SrCu (Pnma, #62)
functional: r2SCAN+SOC
density of states N(E) averaged over approximately EF ± 0.4 eV: 0.540 states/eV per atom

Ti2MoGe6 (C222, #21)
functional: DFT-LDA
heat of formation: -0.39 eV per atom

Sc2TiRu3Si3 (Amm2, #38)
functional: MACE-MPA-0 (machine-learned potential)
remark: without LO-TO splitting
highest Γ-point phonon frequency: 394 cm^-1

WNi3 (Pm-3n, #223), platinum-on-nickel substitution (Pt_{Ni}), doped with 8.33% platinum
functional: r²SCAN
length of lattice vector a: 4.597 Å
⟨d⟩ from the doped site to its 14 NNs: 2.712 Å
change in average atomic volume: 3.149 %

ordered Hg0.875Zn0.125Te (Amm2, #38), gold-on-mercury substitution (Au_{Hg}) (site 2 of 4), 1-in-14 replacement
functional: HSE
substitution energy: 0.86 eV

VNbO4 (Pmma, #51), hafnium-on-niobium substitution (Hf_{Nb}), 1-in-4 replacement
functional: PBE0
remark: doubtful
calculated max. energy gap near EF: 2.749 eV

orthorhombic KCNS (010) surface, thickness t = 13.1 Å
functional: GGA-PBEsol
IP: 5.97 eV

1T-niobium disulphide, zinc-on-niobium substitution (Zn_{Nb}), doped with 25% zinc
functional: HSE06+D3(BJ)
density of states N(E) averaged over approximately EF ± 0.4 eV: 0.261 states/eV per atom

Sc9In3O2 (P-3m1), N substituting for O, 1 in 4
functional: HSE
substitution energy: 1.55 eV

barium indate (C2/m, #12), magnesium-on-indium substitution (Mg_{In}), 1-in-8 replacement
functional: GGA-PBEsol
remark: doubtful
calculated max. energy gap near EF: 1.833 eV
experiment: Ba2In2O5 (Ima2): optical gap = 2.94 eV (at an unstated temperature, by diffuse reflectance spectroscopy, on a polycrystal)

NbMo3Al2C2 (P3m1, #156), neutral antisite aluminum on the molybdenum sublattice (Al_{Mo}) (site 3 of 3), 32-atom supercell
functional: vdW-DF3-opt1
density of states N(E) averaged over approximately EF ± 0.4 eV: 0.536 states/eV per atom

La2PtGa (P21/m, #11), neutral nitrogen in an interstitial position (N_{i}), pure-element reservoirs, 32-atom supercell
functional: HSE
remark: doubtful: it includes the strain energy of another functional's geometry
defect formation energy: -1.31 eV

SnSb4Te7 (P-3m1, #164), lead-on-antimony substitution (Pb_{Sb}) (site 1 of 2), 1-in-12 replacement
functional: rVV10
remark: doubtful
substitution energy: -0.36 eV

CaC2-type yttrium dicarbide, lanthanum-on-yttrium substitution (La_{Y}), 1-in-8 replacement
functional: GGA-PBEsol
substitution energy: 0.53 eV

Ni3Ti-type TiPt3, cadmium-on-platinum substitution (Cd_{Pt}) (site 2 of 2), doped with 2.78% cadmium
functional: HSE
density of states N(E) averaged over approximately EF ± 0.4 eV: 0.297 states/eV per atom

niobium monoxide (Pm-3m, #221), gallium-on-niobium substitution (Ga_{Nb}), 1-in-12 replacement
functional: HSE
density of states N(E) averaged over approximately EF ± 0.4 eV: 0.224 states/eV per atom

RhSbO4 (I41md), (100) surface, 9.8 Å film
functional: HSE
remark: doubtful
calculated E_gap: 0.65 eV

Rh4CuAl5 (P4/mmm)
functional: optB88-vdW
calculated E_gap: 0.00 eV

NiAlNO (P4/nmm, #129)
functional: HSE
density of states N(E) averaged over approximately EF ± 0.2 eV: 0.208 states/eV per atom

TlZnCl3 (C2/m), (001) surface, 9.7 Å film
functional: HSE12
calculated E_gap: 5.65 eV

VTi3C3N (R3m, #160)
functional: GGA-PBEsol
remark: without LO-TO splitting
highest Γ-point phonon frequency: 731 cm^-1

PtPdIn (010) surface (C2/m, #12), thickness t = 6.2 Å
functional: r2SCAN+SOC
work function Φ: 4.65 eV

LaRhGa3 (100) surface (I4mm, #107), thickness t = 8.6 Å
functional: GGA-PBEsol
surface energy: 1.24 J m⁻²

ordered Ga0.75Al0.25N (Pmm2, #25)
functional: DSH
calculated max. energy gap near EF: 4.127 eV
calculated E_LUMO − E_HOMO: 4.127 eV
experiment: Ga0.75Al0.25N (alloy): optical gap = 4.2 eV (film, nanostructure, 10 K, approximate absorption edge, waveguide layer in GaN quantum dot heterostructure, photoluminescence excitation)

BaSi4O9 (P-6c2, #188), zinc-on-silicon substitution (Zn_{Si}) (6-fold site), 1-in-8 replacement
functional: HSE
remark: doubtful: it includes the strain energy of another functional's geometry
substitution energy: 9.57 eV

La2Y3ScTe6 (P-1, #2), neutral antisite scandium on the yttrium sublattice (Sc_{Y}) (site 2 of 2), 36-atom supercell
functional: r²SCAN
avg. 1NN radial relaxation around the defect (+ outward, − inward): -0.081 Å
max. displacement of host atoms: 0.098 Å

YZrPSe (11-20) surface (R3m, #160), thickness t = 3.8 Å
functional: r²SCAN
work function Φ: 3.90 eV

Pd2NiAg3Sn2 (Pm, #6)
functional: r²SCAN
density of states N(E) averaged over approximately EF ± 0.4 eV: 0.453 states/eV per atom

Ge8S3Se4Te (Cm, #8), copper-on-germanium substitution (Cu_{Ge}) (site 5 of 8), 1-in-24 replacement
functional: GGA-PBEsol
calculated E_LUMO − E_HOMO: 0.000 eV

L12 FePd3 (Pm-3m), Ir substituting for Fe, 1 in 8
functional: r²SCAN
remark: doubtful
net spin magnetization integrated over the cell: 33.35 μ_B

CaAu4Cd2 (100) surface (I4/mmm, #139), thickness t = 3.5 Å
functional: HSE12
work function Φ: 4.78 eV

LaYInGa (110) surface (F-43m, #216), thickness t = 7.9 Å
functional: optB88-vdW
work function Φ: 3.71 eV